Computed values

TiSiC2 (P3m1), (11-20) surface, 8.1 Å film by HSEsol → E<sub>vac</sub> − E<sub>VBM</sub> 4.79 eV
HgZn<sub>5</sub>S<sub>3</sub>Se<sub>3</sub> (P3m1) by MACE-MPA-0+D3(BJ) (machine-learned potential) → compression modulus 66 GPa
RuPt3 (Pm-3m) by DFT (PBEsol) → ρ 19.54 g/cm^3, average distance from each atom to its closest neighbor 2.742 Å, a 3.878 Å, mean nearest-neighbour (NN) distance of platinum for a coordination number of 12 2.742 Å, mean nearest-neighbour (NN) distance of ruthenium for a coordination number of 12 2.742 Å
lutetium (Lu) (P6<sub>3</sub>/mmc), (0001) facet, t<sub>film</sub> = 5.5 Å by WC (remark: doubtful: it includes the strain energy of another functional's geometry) → surface energy per unit area 1.19 J m⁻²
Hg<sub>2</sub>SeTe (P3m1) by DFT-LDA → V/N 30.6 Å³ per atom
CoNiSi4 (P4/mmm), (101) surface, 9.2 Å film by DFT (PBE) → mean density of states in a window of roughly ±0.2 eV centred on E<sub>F</sub> 0.218 states/eV per atom
PdAl2, (111) film, about 14 Å thick by DFT (PBE) → work function 4.22 eV
hcp Mg (P63/mmc), (0001) surface, 10.3 Å film by PBE+D3(BJ) (remark: doubtful: it includes the strain energy of another functional's geometry) → surface energy per unit area 0.80 J m⁻² [experiment: Mg (P63/mmc): mean surface energy 0.79 J/m²]
MgZnO2 (P3m1), (11-20) surface, 6.5 Å film by DFT (PBEsol) → CBM depth below vacuum 3.59 eV
mercury indium selenide (HgIn<sub>2</sub>Se<sub>4</sub>) (C2) by PET-OMAD-S (machine-learned potential) → V/N 28.2 Å³ per atom [experiment: HgIn2Se4 (I-4): volume 28.00 Å³/atom (diffraction)]
cobalt (Co) (Fd-3m), (001) facet, t<sub>film</sub> = 6.0 Å by MEAM (force field) → surface energy per unit area 2.04 J m⁻² [experiment: Co (Fm-3m): mean surface energy 1.95 J/m² (solid-vapour, near melting point)]
β-tin nitride(0001) surface (P6<sub>3</sub>/m), t<sub>film</sub> = 8.6 Å by r2SCAN meta-GGA → computed minimum direct energy gap 0.314 eV [experiment: bulk Sn3N4 (Fd-3m): band gap 1.6 eV (powder, soft X-ray absorption and emission spectroscopy)]
Li2La2Ge3 (Cmcm) by DFT (PBEsol) → heat of formation -0.76 eV atom⁻¹
Ba2LaTaO6 (C2/m), (010) surface, 6.1 Å film by DFT (PBE) → CBM depth below vacuum 1.59 eV
CdHgSSe(11-20) surface (R3m), t<sub>film</sub> = 4.3 Å by r2SCAN meta-GGA → computed minimum direct energy gap 1.889 eV
Cs<sub>3</sub>HF<sub>2</sub>(001) surface (Immm), t<sub>film</sub> = 19.2 Å by PBEsol+D3(BJ) → computed band gap 2.22 eV
L10 NiCu (P4/mmm) by DFT-LDA (remark: doubtful) → mean density of states in a window of roughly ±0.2 eV centred on E<sub>F</sub> 1.131 states/eV per atom
Ca<sub>2</sub>SiCO<sub>6</sub> (R32) by PBEsol+D3 → V/N 12.7 Å³ per atom
LiCuHf2Se5 (Cmcm) by MACE-MPA-0+D3(BJ) (machine-learned potential) → V/N 21.0 Å³ per atom
Zr<sub>2</sub>GeSi<sub>3</sub>O<sub>12</sub> (P2) by r2SCAN meta-GGA (remark: doubtful: the cell and its end members may not have kept one structure) → alloy formation enthalpy from the P2 parent compounds GeSiO<sub>4</sub> and ZrSiO<sub>4</sub> -31.12 meV/atom
InGaAs<sub>2</sub>(010) surface (Cm), t<sub>film</sub> = 8.3 Å by DFT (PBE) (remark: doubtful: it includes the strain energy of another functional's geometry) → surface energy per unit area 0.47 J m⁻²
lithium hydroxide (LiOH) (P4/nmm), 2D slab, layer count 3 by rev-vdW-DF2 → E<sub>vac</sub> − E<sub>VBM</sub> 5.10 eV
InSn (Pm-3m) by DFT (PBEsol) (remark: doubtful) → mean density of states in a window of roughly ±0.4 eV centred on E<sub>F</sub> 0.544 states/eV per atom, enthalpy of mixing ΔH<sub>mix</sub> with respect to pure Im-3m indium and Im-3m tin 11.03 meV/atom
Ba<sub>3</sub>TaTi<sub>2</sub>O<sub>9</sub> (P-3m1) by DFT (PBEsol) → mean density of states in a window of roughly ±0.4 eV centred on E<sub>F</sub> 0.203 states/eV per atom